Calculated properties

* HfZrMo4N6 (R3), (0001) plane strained biaxially by -1.6%: GGA-PBE unit cell dimension a 4.995 angstrom, c-axis length 17.47 angstrom, ρ 9.733 g cm⁻³, ⟨d_NN⟩ 2.196 angstrom, shortest Mo–neighbor distance in the first coordination shell 2.182 angstrom, longest Mo bond length in the first coordination shell 2.224 angstrom
* WMoCo3Ru3 (P-6m2), at 20 GPa: GGA-PBE unit cell dimension a 5.235 angstrom, c-axis length 4.137 angstrom, ρ 12.85 g cm⁻³, ⟨d_NN⟩ 2.549 angstrom, shortest Mo–neighbor distance in the first coordination shell 2.552 angstrom, longest Mo bond length in the first coordination shell 2.618 angstrom
* LiAgNb2O6 (R3): GGA-PBE unit cell dimension a 5.351 angstrom, c-axis length 15.43 angstrom, ρ 5.166 g cm⁻³, ⟨d_NN⟩ 1.975 angstrom, shortest O–neighbor distance in the first coordination shell 1.897 angstrom, longest O bond length in the first coordination shell 1.911 angstrom
* GeSe, sheet: LDA unit cell dimension a 3.910 angstrom, unit cell dimension b 4.018 angstrom, ⟨d_NN⟩ 2.490 angstrom, out-of-plane distance between the outermost atoms 2.622 angstrom, shortest Ge–neighbor distance in the first coordination shell 2.490 angstrom, longest Ge bond length in the first coordination shell 2.645 angstrom
* Pb3HgTaP4 (P-43m), at 8 GPa: GGA-PBEsol unit cell dimension a 6.078 angstrom, ρ 8.335 g cm⁻³, ⟨d_NN⟩ 2.530 angstrom, ⟨d⟩ from the Ta site to its 4 NNs 2.309 angstrom
* Zn2SeS (P3m1): r²SCAN unit cell dimension a 3.905 angstrom, c-axis length 12.81 angstrom, ρ 4.747 g cm⁻³, ⟨d_NN⟩ 2.372 angstrom
* Pt (Fm-3m), at 5 GPa: r²SCAN unit cell dimension a 3.921 angstrom, ρ 21.50 g cm⁻³, ⟨d_NN⟩ 2.772 angstrom, shortest Pt–neighbor distance in the first coordination shell 2.772 angstrom, longest Pt bond length in the first coordination shell 2.772 angstrom, (V − V_0)/V_0 -1.732 % [experiment: Pt (Fm-3m) at ambient pressure: density = 21.45 g/cm³ (pure); Pt (fcc, Fm-3m) at ambient pressure: a = 3.924 Å]
* arsenic (Cmce), +3% strain applied along the [001] axis: PBE+D3(BJ) unit cell dimension a 3.709 angstrom, unit cell dimension b 10.81 angstrom, c-axis length 4.408 angstrom, ρ 5.632 g cm⁻³, ⟨d_NN⟩ 2.491 angstrom, shortest As–neighbor distance in the first coordination shell 2.491 angstrom [experiment: As (orthorhombic black-phosphorus type, Cmce): a = 3.64, b = 11.09, c = 4.46 Å (X-ray diffraction, on the paper's own axes); unstrained As (arsenolamprite (orthorhombic, black phosphorus type), Cmce): density = 5.577 g/cm³ (calculated from X-ray cell, natural mineral)]
* MgPtAgGa (F-43m), at 2 GPa: GGA-PBEsol unit cell dimension a 6.301 angstrom, ρ 10.54 g cm⁻³, ⟨d_NN⟩ 2.728 angstrom, shortest Pt–neighbor distance in the first coordination shell 2.728 angstrom, longest Pt bond length in the first coordination shell 2.728 angstrom, (V − V_0)/V_0 -1.517 %
* Ba3Ti2SnO9 (Amm2): GGA-PBE unit cell dimension a 4.081 angstrom, unit cell dimension b 17.29 angstrom, c-axis length 5.768 angstrom, ρ 6.286 g cm⁻³, ⟨d_NN⟩ 2.151 angstrom, shortest Ti–neighbor distance in the first coordination shell 1.930 angstrom
* WSTe (P-6m2), at 1.5 GPa: PBE+D3(BJ) unit cell dimension a 3.291 angstrom, c-axis length 12.74 angstrom, ρ 9.549 g cm⁻³, ⟨d_NN⟩ 2.564 angstrom, shortest Te–neighbor distance in the first coordination shell 2.690 angstrom, longest Te bond length in the first coordination shell 2.690 angstrom
* Fe3CoB2 (Fmm2), +2.4% strain applied along the [010] axis: GGA-PBE unit cell dimension a 4.185 angstrom, unit cell dimension b 7.255 angstrom, c-axis length 7.110 angstrom, ρ 7.633 g cm⁻³, ⟨d_NN⟩ 2.140 angstrom, shortest Co–neighbor distance in the first coordination shell 2.171 angstrom
* Al4PAs2Sb (Pmm2): GGA-PBEsol unit cell dimension a 4.062 angstrom, unit cell dimension b 8.149 angstrom, c-axis length 5.727 angstrom, ρ 3.596 g cm⁻³, ⟨d_NN⟩ 2.444 angstrom
* Ba2CuTe3 (P-6), at 4 GPa: GGA-PBEsol unit cell dimension a 7.748 angstrom, c-axis length 4.677 angstrom, ρ 4.924 g cm⁻³, ⟨d_NN⟩ 2.684 angstrom, shortest Cu–neighbor distance in the first coordination shell 2.415 angstrom, longest Cu bond length in the first coordination shell 2.415 angstrom
* Ge8Se7Te (C2/m): r²SCAN unit cell dimension a 13.87 angstrom, unit cell dimension b 8.001 angstrom, c-axis length 6.940 angstrom, ρ 5.769 g cm⁻³, ⟨d_NN⟩ 2.811 angstrom, angle β between the conventional lattice vectors a and c 109.4 deg
* Zr3Cl4F2, sheet: GGA-PBEsol unit cell dimension a 5.609 angstrom, ⟨d_NN⟩ 2.392 angstrom, out-of-plane distance between the outermost atoms 3.564 angstrom, shortest Cl–neighbor distance in the first coordination shell 2.576 angstrom, longest Cl bond length in the first coordination shell 2.582 angstrom